Benchmark for AgCd3Hf3F20 (P63/m)

### Volume
| source | value | notes |
|---|---|---|
| lab | 14.67 Å³/atom | diffraction |
| r²SCAN | 14.91 Å³/atom | calculated |